At the PBE+D3(BJ) level, Sn3SiTe8 [P-3m1] shows an atomic volume of 28.9 Å^3/atom.
At the r²SCAN level, Ni₂AsBr [P6̄m2] (on the lattice of Ni2PBr) shows a D(E) averaged from about 0.2 eV below to about 0.2 eV above E<sub>F</sub> of 0.766 states/eV per atom and a Fermi-surface average of v<sub>F</sub> of 2.882 10⁵ m/s.
At the MACE-MPA-0 (machine-learned potential) level, B1 LaBi shows an atomic volume of 37.2 Å^3/atom.
According to Tersoff (force field), 3C-SiC [F-43m] has an atomic volume of 9.8 Å^3/atom. Measurements on it find a volume of 10.35 Å³/atom (diffraction).
According to SevenNet-0 (machine-learned potential), ordered Hg<sub>0.25</sub>Mg<sub>0.75</sub>S<sub>0.5</sub>Se<sub>0.5</sub> [P3m1] has a polycrystalline shear modulus in the Voigt-Reuss-Hill approximation of 15.30 GPa, a Young's modulus (Voigt–Reuss–Hill average) of 41.42 GPa, an elastic stiffness coefficient c<sub>11</sub> of 68.61 GPa, an elastic stiffness coefficient c<sub>12</sub> of 40.18 GPa, an elastic stiffness coefficient c<sub>13</sub> of 30.58 GPa and an elastic stiffness coefficient c<sub>33</sub> of 84.43 GPa.
According to SevenNet-0 (machine-learned potential), ordered In<sub>0.5</sub>Ga<sub>0.5</sub>Bi [P4/mmm] has a lowest optical-branch frequency at the BZ center (negative for an imaginary mode) of 11.76 cm^-1.
At the LDA level, Zn<sub>4</sub>Ta<sub>2</sub>O<sub>9</sub> (zinc tantalum oxide) [P-3c1] (+3% biaxial strain in the (10-10) plane) (remark: doubtful: the result may have an error that comes from the set-up or the analysis) shows a mean nearest-neighbour distance of 1.938 angstrom.
According to PET-OMat-S (machine-learned potential), intermetallic Fe<sub>2</sub>CoPt [Pmmm] (remark: doubtful: it relaxed to a cell whose proportions differ from the given one's by over 8%) has a formation enthalpy of -0.10 eV atom⁻¹.
At the WC level, rutile-type WO<sub>2</sub> shows a D(E) averaged from about 0.2 eV below to about 0.2 eV above E<sub>F</sub> of 0.285 states/eV per atom.
At the LDA level, IrAl2 [P4/mmm] (+1.5% uniaxial strain along [110]) shows a D(E) averaged from about 0.2 eV below to about 0.2 eV above E<sub>F</sub> of 0.314 states/eV per atom and a Fermi-surface average of v<sub>F</sub> of 8.626 10⁵ m/s.
According to LDA, CaCu5-type ThIr<sub>5</sub> has a D(E) averaged from about 0.2 eV below to about 0.2 eV above E<sub>F</sub> of 1.110 states/eV per atom.
At the MACE-MPA-0 (machine-learned potential) level, Pd<sub>3</sub>Ni<sub>3</sub>Mn<sub>2</sub>N<sub>2</sub> (palladium nickel manganese nitride) [P4mm] shows an atomic volume of 12.4 Å^3/atom.
At the GW (G0W0 from PBE) level, ordered Ba<sub>0.5</sub>Sr<sub>0.5</sub>HfO<sub>3</sub> [Fm-3m] shows a calculated minimum vertical band gap of 5.183 eV.
According to GGA-PBE, intermetallic IrCu<sub>2</sub>NiAl<sub>4</sub> [Pmm2] (on the lattice of IrPt2NiAl4) has a calculated E<sub>g</sub> of 0.00 eV.
According to GGA-PBE, intermetallic SmPtGa<sub>3</sub> [I-4m2] has a formation enthalpy of -0.66 eV atom⁻¹.
According to PBE+D3(BJ), CdCl2 [R-3m] (+4.5% biaxial strain in the (0001) plane, other dimensions held) has a mean nearest-neighbour distance of 2.698 angstrom, a min. Cl–1NN distance of 2.698 angstrom and a longest Cl bond length in the first coordination shell of 2.698 angstrom.
According to rev-vdW-DF2, ordered WS<sub>1.75</sub>Se<sub>0.25</sub> [P3m1] (-1% uniaxial strain along [11-20]) (remark: doubtful) has a CBM effective mass of 0.57 mₑ.
At the MACE-MPA-0 (machine-learned potential) level, intermetallic Fe<sub>2</sub>PtPd [P4/mmm] (remark: without LO-TO splitting) shows a highest Γ-point phonon frequency of 204 cm^-1.
According to HSE06@PBE, ordered ZnS<sub>0.5</sub>Se<sub>0.5</sub> [P3m1] has a calculated E<sub>g</sub> of 2.50 eV.
According to rev-vdW-DF2, GaB7P8 [Pmm2] has an atomic volume of 16.9 Å^3/atom.
According to GGA-PBEsol, intermetallic Sr<sub>4</sub>Bi<sub>3</sub> [I-43d] (-1.2% uniaxial strain along [111]) (remark: doubtful) has a D(E) averaged from about 0.4 eV below to about 0.4 eV above E<sub>F</sub> of 0.541 states/eV per atom.
At the optB88-vdW level, Ca<sub>3</sub>Ru<sub>2</sub>O<sub>7</sub> (calcium ruthenium oxide) [I4/mmm] (remark: doubtful: it includes the strain energy of another functional's geometry) shows a formation enthalpy of -2.25 eV atom⁻¹.
According to HSE06@PBE, a two-dimensional structure of In<sub>4</sub>AlGaS<sub>6</sub> (indium aluminum gallium sulfide) has a calculated E<sub>g</sub> of 2.98 eV.
At the GGA-PBE level, Pb2SnTiO6 [P4mm] shows a hole conductivity effective mass (directional harmonic mean) of 0.696 mₑ and an E − E(P4/mmm) of -31.18 meV/atom.
At the GGA-PBEsol level, intermetallic Ag<sub>2</sub>Cu<sub>7</sub>Sn<sub>2</sub>Bi [P3m1] shows a D(E) averaged from about 0.4 eV below to about 0.4 eV above E<sub>F</sub> of 0.248 states/eV per atom.
At the GGA-PBE level, marcasite-type OsP<sub>2</sub> (+1.6% uniaxial strain along [010], other dimensions held) shows a ΔE vs. the undeformed cell of 6.198 meV/atom and a σ (uniaxial, tension positive) of 8.186 GPa.
According to MACE-MPA-0 (machine-learned potential), TlGaTeSe [Amm2] has an atomic volume of 30.6 Å^3/atom.
At the HSE06 level, K<sub>2</sub>TaVO<sub>6</sub> (potassium tantalum vanadium oxide) [Fm-3m] (on the lattice of K2TaNbO6) shows a calculated minimum vertical band gap of 1.615 eV.
According to MACE-MPA-0 (machine-learned potential), CdHgBeTe<sub>3</sub> (cadmium mercury beryllium telluride) [P3m1] (-0.75% uniaxial strain along [1-100]) has a ΔE vs. the undeformed cell of 0.215 meV/atom and a σ (uniaxial, tension positive) of -0.286 GPa.
According to CHGNet 0.3.0+D3(BJ) (machine-learned potential), Sr<sub>2</sub>PbSnO<sub>6</sub> (strontium lead tin oxide) [C2/m] (+1.5% biaxial strain in the (001) plane) has a ΔE vs. the undeformed cell of 2.999 meV/atom and a direction-averaged in-plane stress σ<sub>ip</sub> (positive for tension) of 2.216 GPa.
According to GGA-PBE, Na<sub>2</sub>SrSnO<sub>4</sub> (sodium strontium tin oxide) [P-6m2] (-1.6% uniaxial strain along [0001]) (remark: doubtful: the gap is so narrow that the bands may be inverted) has a CBM effective mass of 0.44 mₑ.
At the PBE+D3(BJ) level, ScVAs<sub>3</sub>I<sub>3</sub> [Pm] (+1.2% biaxial strain in the (001) plane) shows an atomic volume of 28.1 Å^3/atom.